Q: What does r2SCAN+rVV10 give for GaInTe<sub>2</sub> (P2<sub>1</sub>/c, no. 14)?
A: The net magnetization is 0.0 μB per atom.

Q: What does r²SCAN give for a (100)-oriented surface of B<sub>2</sub>N<sub>4</sub>Sr<sub>3</sub> (Pm-3m, no. 221) (remark: may be polar)?
A: The γ<sub>surf</sub> is 1.1 J/m2.

Q: What does r2SCAN+rVV10 give for AgAsLi<sub>2</sub>Sr<sub>2</sub>Te<sub>2</sub> (P6<sub>3</sub>/mmc, no. 194)?
A: The average volume per atom is 27 Å3/atom.

Task: estimate the r2SCAN+rVV10 result for a (211)-oriented surface of BaGa<sub>6</sub>Pd (P4/mmm, no. 123).
Answer: work function Φ 3.6 eV

Task: estimate the DD-r2SCANH with spin-orbit coupling result for ZnTiTeO$_6$ (P312, #149).
Answer: bandgap difference (lowest direct − fundamental, DD-r2SCANH) 0.11 eV

Q: What does r²SCAN give for FeNi<sub>2</sub> (Cmcm, no. 63)?
A: The largest site-resolved magnetic moment is 3.06 μB, the J<sub>s</sub> is 1.50 T, the absolute spin polarisation at the Fermi level is 47 % and the ferromagnetic stabilization energy relative to the lowest competing magnetic order is 48 meV per magnetic atom.
When FeNi2 (alloy, Fm-3m) is measured, the saturation moment per atom is 1.444 μB (2 K, SQUID).

Q: What does r2SCAN+U give for La<sub>2</sub>O<sub>5</sub>Ti (Pnma, no. 62)?
A: The computed direct band gap is 4.17 eV.

Q: What does r²SCAN give for cuprospinel (copper ferrite) (remark: the magnetic order is undecided)?
A: The largest site-resolved magnetic moment is 3.83 μB, the J<sub>s</sub> is 0.16 T and the ferromagnetic stabilization energy relative to the lowest competing magnetic order is -31 meV per magnetic atom.
Measurements on CuFe2O4 (Fd-3m) find a saturation magnetisation of 0.17 T (spinel, 293 K).

Q: What does GGA-PBEsol give for B<sub>2</sub>GaMo<sub>2</sub> (Pmmn, no. 59)?
A: The average volume per atom is 11 Å3/atom.

Q: What does r²SCAN give for Al<sub>5</sub>Bi<sub>4</sub>Ir<sub>3</sub>O<sub>18</sub> (P2, no. 3)?
A: The net magnetization is 0.0 μB per atom.

Task: estimate the r²SCAN result for a (101)-oriented surface of CuAl2-type diiron boride (slab: large).
Answer: E<sub>ads</sub>(C) from r2SCAN 1.32 eV, E<sub>ads</sub>(O) from r2SCAN 0.17 eV and difference in adsorption energies (C minus O) at the r²SCAN level 1.14 eV

Task: estimate the r²SCAN result for CuGeP<sub>14</sub> (P-1, no. 2).
Answer: modulus of elasticity in shear 14 GPa and Young's modulus (Y) 35 GPa

Q: What does r2SCAN+rVV10 give for a (111)-oriented surface of CdCu<sub>2</sub>S<sub>8</sub>Sn<sub>3</sub> (P4<sub>3</sub>32, no. 212) (remark: may be polar)?
A: The γ<sub>surf</sub> is 0.6 J/m2.

Task: estimate the r2SCAN+U result for MoO<sub>10</sub>TiV<sub>2</sub> (P4, no. 75).
Answer: bulk modulus B<sub>0</sub> 37 GPa

Task: estimate the r²SCAN result for a (100)-oriented surface of N<sub>3</sub>TaZn<sub>2</sub> (Cmc2<sub>1</sub>, no. 36).
Answer: γ<sub>surf</sub> 1.1 J/m2

Task: estimate the r2SCAN+rVV10 result for a (111)-oriented surface of In<sub>4</sub>Ni (Cmce, no. 64) (spin-restricted).
Answer: γ<sub>surf</sub> 0.8 J/m2

Task: estimate the G0W0 from r2SCAN, with the vacuum from r2SCAN result for a (31-1)-oriented surface of La<sub>4</sub>Nd<sub>2</sub>O<sub>9</sub> (C2/m, no. 12) (remark: about 0.9 eV more on a face of like energy; 4f levels left out).
Answer: G0W0 electron affinity of the most stable surface 0.47 eV and G0W0 ionization potential of the most stable surface 6.26 eV

Q: What does r²SCAN give for Ca<sub>2</sub>O<sub>9</sub>Sc<sub>5</sub> (C2/m, no. 12)?
A: The D<sub>calc</sub> is 3.96 g/cm3, the energy above the lowest-energy combination of other phases is 5 meV atom⁻¹, the cohesive energy E<sub>c</sub> is 6.74 eV atom⁻¹ and the DOS at the Fermi level is 0.08 per eV per atom.

Q: What does r2SCAN+rVV10 give for BaHfN<sub>3</sub>PaSi (Cmcm, no. 63)?
A: The formation energy is -1.5 eV atom⁻¹.

Task: estimate the r2SCAN+rVV10 result for BrPrRb<sub>2</sub>Te<sub>2</sub> (P-3m1, no. 164).
Answer: electron DOS mass 2.24 mₑ, hole DOS mass 1.93 mₑ, minimum energy separation to the next conduction band for states near the CBM 1.71 eV, m*<sub>e</sub> along the lightest axis 0.48 mₑ, electron effective mass in the heaviest direction 5.47 mₑ and absolute CBM offset between spin channels 0.00 eV

Task: estimate the r²SCAN result for Bi<sub>2</sub>Na<sub>7</sub>Nb<sub>5</sub>O<sub>21</sub> (R3, no. 146).
Answer: modulus of elasticity in shear 39 GPa and Young's modulus (Y) 100 GPa

Q: What does r²SCAN give for a (0001)-oriented surface of AuC<sub>2</sub>TaTi<sub>2</sub> (P6<sub>3</sub>/mmc, no. 194)?
A: The γ<sub>surf</sub> is 1.7 J/m2.

Task: estimate the r2SCAN+U+rVV10 result for CuO<sub>13</sub>S<sub>4</sub> (P-1, no. 2).
Answer: computed bandgap energy 2.2 eV

Task: estimate the an optimally tuned hybrid (PBE-based, with a spin-orbit correction) result for 1T-HfS2 (P-3m1).
Answer: computed E<sub>g</sub>^dir − E<sub>g</sub> (optimally tuned hybrid) 0.89 eV